DFT results

Crystal & Space group & Functional & Bulk modulus [GPa] & lab value \\
\hline
Sc$_5$SiTe$_4$ & R$\bar{3}$m, #166 & r2SCAN+rVV10 & 72 & - \\
claudetite (arsenious oxide) & P2$_1$/c, #14 & r2SCAN+rVV10 & 22 & bulk modulus = 15.4 GPa (fitted together with its high-pressure forms, by compression) \\
InMg$_5$Sc$_2$ & Amm2, #38 & r²SCAN & 51 & - \\
BaZnGa3 & I4mm & r²SCAN & 53 & - \\